RbAu3Se2 (space group P-3m1)
functional: vdW-DF-cx
remark: doubtful: it relaxed to a cell whose proportions differ from the given one's by over 8%
V/N: 27.1 Å³/atom
expt.: volume = 28.17 Å³/atom (diffraction)

ScBP2 (space group P-3m1), uniaxial strain ε = -1.5% along [0001]
functional: PBE+D3(BJ)
V/N: 13.7 Å³/atom

Al3P2As (space group I-4m2)
functional: WC
V/N: 21.3 Å³/atom

Sn4S5Se3 (space group Cm), biaxial ε∥ = -3%, (001) plane
functional: PET-MAD-S 1.6 (machine-learned potential)
V/N: 23.7 Å³/atom